Computed values

With HSE06+D3, we obtain for CdI2-type HfS2 (under an applied pressure of 4 GPa) a lattice parameter a of 3.558 Å, a lattice constant c of 5.578 Å, a volumetric mass density of 6.589 g/cm3, an average nearest-neighbor distance of 2.510 Å, a d_min(S–first shell) of 2.510 Å and a distance from sulfur to the furthest atom in its first coordination sphere of 2.510 Å. In the lab, HfS2 (1T, P-3m1) at ambient pressure shows a = 3.63 Å. In the lab, HfS2 (P-3m1) at ambient pressure shows a density of 6.03 g/cm³.
Calculations on trigonal HfSeTe (space group P3m1) with r2SCAN+D3(BJ) yield a lattice parameter a of 3.863 Å, a lattice constant c of 6.509 Å, a volumetric mass density of 7.600 g/cm3, an average nearest-neighbor distance of 2.739 Å and an average distance from Te to its 3 nearest neighbors of 2.883 Å.
With r2SCAN+rVV10, we obtain for monoclinic Ge2TeSe4S2 (space group C2) a lattice parameter a of 6.305 Å, a lattice parameter b of 11.01 Å, a lattice constant c of 6.221 Å, a volumetric mass density of 5.023 g/cm3, an average nearest-neighbor distance of 2.511 Å and a cell angle beta (conventional cell) of 92.11 °.
Calculations on tetragonal NaMgBN2 (space group I-4m2) (uniaxial strain ∥ [001]: -0.75%) with r2SCAN yield a lattice parameter a of 4.092 Å, a lattice constant c of 8.784 Å, a volumetric mass density of 1.944 g/cm3, an average nearest-neighbor distance of 1.691 Å, a d_min(B–first shell) of 1.339 Å and a distance from boron to the furthest atom in its first coordination sphere of 1.339 Å.
Calculations on ZrAl2 (space group P6/mmm) (-4.5% uniaxial strain along [1-100]) with r2SCAN yield a lattice parameter a of 4.270 Å, a lattice constant c of 3.248 Å, a volumetric mass density of 4.578 g/cm3, an average nearest-neighbor distance of 2.612 Å, a d_min(Zr–first shell) of 2.908 Å and a distance from zirconium to the furthest atom in its first coordination sphere of 3.248 Å. As measured, unstrained ZrAl2 (P63/mmc) has a density of 4.561 g/cm³ (X-ray density).
Calculations on BaCaMg (space group I4mm) (-1% biaxial strain in the (110) plane) with r2SCAN yield a lattice parameter a of 4.169 Å, a lattice constant c of 14.35 Å, a volumetric mass density of 2.686 g/cm3, an average nearest-neighbor distance of 3.517 Å, a d_min(Ba–first shell) of 3.755 Å and a distance from barium to the furthest atom in its first coordination sphere of 4.292 Å.
With r2SCAN, we obtain for trigonal ZnHfN2 (space group P3m1) (uniaxial strain ∥ [0001]: +1.5%) a lattice parameter a of 3.231 Å, a lattice constant c of 5.359 Å, a volumetric mass density of 9.320 g/cm3, an average nearest-neighbor distance of 2.042 Å, a d_min(Zn–first shell) of 1.953 Å and a distance from zinc to the furthest atom in its first coordination sphere of 2.148 Å.
With r2SCAN, we obtain for BiGaO3 (space group Pcca) (+1.2% uniaxial strain along [001]) a lattice parameter a of 5.426 Å, a lattice parameter b of 5.116 Å, a lattice constant c of 10.09 Å, a volumetric mass density of 7.749 g/cm3, an average nearest-neighbor distance of 1.918 Å and a d_min(Ga–first shell) of 1.848 Å. Experiment gives BiGaO3 (Pcca) a = 5.416, b = 5.133, c = 9.937 Å (time-of-flight neutron powder diffraction, on the paper's own axes).